Simulation summary

GFN1-xTB (tight binding) run on GaAl3P3As (R3m), +2% uniaxial strain along [0001] finished: atomic volume = 21.9 Å^3/atom
DFT-PBEsol run on cubic perovskite lead metastannate finished: atomic volume = 13.4 Å^3/atom; vs lab value: PbSnO3 (Fd-3m): volume 15.39 Å³/atom (diffraction)
DFT (LDA) run on 2H-tungsten telluride finished: atomic volume = 24.3 Å^3/atom
PET-OMat-S (machine-learned potential) run on rhombohedral ordered Ta0.5Nb0.5C (R-3m) finished: atomic volume = 11.3 Å^3/atom